crystal & symmetry & system & measured & method & remark & result \\
\hline
CsBr2F & Amm2 & - & - & r2SCAN+rVV10 & - & atomic volume 34.7 Å³/atom \\
LaPO$_{4}$ & Cmcm & - & LaPO4 (P21/c): formation enthalpy = -1994 kJ/mol (powder, 298 K, oxide melt solution calorimetry) & r²SCAN & - & E$_{form}$ -3.27 eV atom⁻¹ \\
Ta$_{9}$C$_{8}$S$_{2}$ & R-3m & - & - & r2SCAN+rVV10 & - & atomic volume 12.3 Å³/atom \\
BaCu2GaS4 & Ama2 & - & - & GGA-PBE & - & density 4.25 g/cm³; energy relative to competing phases -1 meV atom⁻¹; E$_{coh}$ per atom 3.85 eV atom⁻¹; N(E$_{F}$) 0.92 per eV per atom \\
Pt2SeS & P-4m2 & - & - & HSE & - & calculated band gap E$_{g}$ 1.44 eV \\
KOsCl$_{6}$ & I-4 & - & - & r²SCAN & - & density 3.11 g/cm³; energy relative to competing phases -52 meV atom⁻¹; E$_{coh}$ per atom 3.18 eV atom⁻¹ \\
RbTaO$_{3}$ & R3m & - & - & r²SCAN & - & calculated smallest direct band-gap energy E$_{g}$,dir 3.56 eV \\
C40 VSi2 & P6422 & - & bulk modulus = 167.2 GPa (single crystal, Hill average of measured single-crystal elastic constants) & GGA-PBE & - & bulk modulus 175 GPa \\
MnReI$_{2}$Cl$_{4}$ & C2 & - & - & r2SCAN+U & - & E$_{form}$ -0.88 eV atom⁻¹ \\
HoSBr & Pmmn & - & - & r2SCAN+rVV10 & - & E$_{form}$ -2.31 eV atom⁻¹ \\
RbVOF3 & P4mm & - & - & r2SCAN+rVV10 & - & magnetization M 0.00 μB/atom \\
NaMg(CN$_{2}$)(N$_{3}$) & P2$_{1}$/m & - & - & r²SCAN & - & E$_{form}$ -0.43 eV atom⁻¹ \\
Ba2YCu2CoO7 & Pmmm & - & - & r²SCAN & - & magnetization M 0.00 μB/atom \\
ordered K$_{0.5}$Li$_{0.5}$BeH$_{3}$ & I4/mmm & - & - & r²SCAN & - & E$_{form}$ -0.26 eV atom⁻¹ \\
CsCaBi & P4/nmm & - & - & HSEsol & - & magnetization M 0.00 μB/atom \\
cubic Mg$_{2}$Si & - & - & - & r2SCANh & - & magnetization M 0.00 μB/atom \\
BaRh$_{2}$P$_{2}$ & I4/mmm & - & - & GGA-PBE & - & E$_{form}$ -0.99 eV atom⁻¹ \\
CuFe$_{3}$Cr$_{2}$S$_{8}$ & Imm2 & - & - & r²SCAN & - & magnetization M 0.73 μB/atom \\
GdTa$_{2}$W$_{2}$C$_{5}$ & R-3m & - & - & r²SCAN & - & site magnetic moment (max.) 6.89 Bohr magnetons; μ_0M_s 0.00 T; Fermi-level spin polarization magnitude 0.0 %; energy of the lowest non-ferromagnetic order relative to the ferromagnetic state -5 meV per magnetic atom \\
CeNi2As2 & I4/mmm & - & - & r²SCAN & the magnetic order is undecided & magnetization M 0.00 μB/atom \\
ZrBr & P3m1 & - & - & GGA-PBE & - & density 5.08 g/cm³; energy relative to competing phases 40 meV atom⁻¹; E$_{coh}$ per atom 4.76 eV atom⁻¹; N(E$_{F}$) 0.49 per eV per atom \\
LiCaC$_{2}$N & C2/m & non-spin-polarized & - & r²SCAN & - & density 2.25 g/cm³; E$_{coh}$ per atom 5.29 eV atom⁻¹ \\
LiCaN & Pnma & (011) facet, against: water & - & HSE06, with the vacuum from r2SCAN & - & ionization energy (HSE06) 2.93 eV; E$_{vac}$ − E$_{C}$ (HSE06) 0.53 eV \\
Cr$_{2}$VWO$_{8}$ & C2/m & - & - & PBE+U & - & density 6.11 g/cm³ \\
Tl$_{2}$SrTe$_{4}$ & Cccm & - & - & r²SCAN & - & calculated band gap E$_{g}$ 0.25 eV \\
Hf$_{2}$CN & R-3m & - & - & r²SCAN & - & atomic volume 12.1 Å³/atom \\
CaLaNi$_{2}$Sb$_{2}$ & P6$_{3}$/mmc & - & - & r²SCAN & - & calculated band gap E$_{g}$ 0.00 eV \\
SrMg$_{5}$P$_{4}$ & I-4m2 & - & - & LAK & - & density 2.48 g/cm³; energy relative to competing phases 123 meV atom⁻¹ \\
CsCa(CO$_{3}$)F & P-62m & - & - & r²SCAN & - & magnetization M 0.00 μB/atom \\
WOCl$_{3}$ & P4$_{2}$nm & - & WOCl3 (phase not stated): formation enthalpy = -694.1 kJ/mol (single crystal) & GGA-PBE & - & E$_{form}$ -1.29 eV atom⁻¹ \\
Sr$_{2}$TaMoO$_{6}$ & C2/m & - & - & HSE & - & calculated band gap E$_{g}$ 1.70 eV \\
Ba$_{2}$CrO$_{2}$(CO$_{3}$) & Pmc2$_{1}$ & - & - & r2SCAN+U+rVV10 & - & magnetization M 0.00 μB/atom \\